Computed values

According to LDA, layered perovskite F4K2Zn has a calculated E_g (direct) of 5.512 eV.
According to PBEsol, LiNbO3 in #173 has a V/N of 9.9 Å3/atom. In the lab, LiNbO3 (R3c) shows a volume of 10.61 Å³/atom (293 K, diffraction).
According to PET-MAD-S 1.6+D3(BJ) (machine-learned potential), BaMg2Sb2 in #164 has a V/N of 31.8 Å3/atom. Measurements on BaMg2Sb2 (P-3m1) find a volume of 31.92 Å³/atom (diffraction).
At the r²SCAN level, alpha-NiS (-1.6% uniaxial strain along [1-100]) shows a V/N of 13.1 Å3/atom. When unstrained NiS (P63/mmc) is measured, the volume is 13.60 Å³/atom (diffraction).